First-principles data

hexagonal K₃Sb by PET-OMAD-S (machine-learned potential) -> V/N 42 Å³/atom [experiment: volume = 42.02 Å³/atom (diffraction)]
BaSe₃ in P-42₁m by DFT-LDA -> V/N 26 Å³/atom [experiment: volume = 28.15 Å³/atom (diffraction)]
ZnSc₂O₄ in Fd-3m by rigid-ion Morse (force field) -> aggregate compressional wave velocity VP 7.821 km/s, transverse elastic wave velocity in the polycrystal 4.154 km/s, θD from the mean sound velocity 606.3 K
hcp Ru in P63/mmc, +3% biaxial strain in the (10-10) plane by DFT (PBE) (remark: without LO-TO splitting) -> highest-frequency Γ mode without LO–TO splitting 200 1/cm
ordered Mg₀.₇₅Cd₀.₂₅F₂ in Cmmm by vdW-DF -> calculated min. direct gap 5.554 eV
AuIn in P4/mmm by r2SCAN meta-GGA -> V/N 21 Å³/atom
ordered GaSe₀.₇₅S₀.₂₅ in R3m, (0001) in-plane biaxial strain of +1.6% by GW (G₀W₀@PBE) -> calculated band gap Eg 1.4 eV
CaAl₂SnO₆ in R32 by SCAN -> calculated min. direct gap 1.707 eV
Li₃Fe₃PdO₈ in R-3m by r2SCAN meta-GGA -> unit-cell edge length a 5.928 Å, length of lattice vector c 14.49 Å, ρ_calc 4.777 g/cc, average nearest-neighbour interatomic distance 2.044 Å, distance from lithium to the closest atom in its first coordination shell 2.151 Å, largest Li–ligand distance in the first coordination shell 2.153 Å
W₂MoO₉ in Cmmm, (001) in-plane biaxial strain of -0.75% by r2SCAN meta-GGA -> unit-cell edge length a 7.349 Å, cell length b 12.70 Å, length of lattice vector c 3.807 Å, ρ_calc 5.677 g/cc, average nearest-neighbour interatomic distance 1.895 Å, distance from oxygen to the closest atom in its first coordination shell 1.888 Å
SnO₂ in P6₄22 by DFT (PBE) (remark: doubtful: it includes the strain energy of another functional's geometry) -> formation energy from the elements -1.3 eV atom⁻¹ [experiment: SnO2 (tetragonal, P42/mnm): formation enthalpy = -580.7 kJ/mol (298 K)]
Fe₃PtCo₄ in P4/mmm by DFT (PBEsol) -> formation energy from the elements 0.0 eV atom⁻¹
cubic Laves phase YAl₂, (001) in-plane biaxial strain of +0.5% by PET-MAD-S 1.6 (machine-learned potential) -> V/N 20 Å³/atom
SnPt₂Se₆ in P-3m1 by rev-vdW-DF2 -> calculated band gap Eg 0.0 eV
Sc₄Te₂Se in R-3m, (0001) in-plane biaxial strain of -1% by DFT (PBEsol) -> lattice strain perpendicular to the (0001) planes 0.947 %
ordered Ba₀.₅Ca₀.₅HfO₃ in P4/mmm by DFT (PBE) -> effective mass of electrons 0.50 mₑ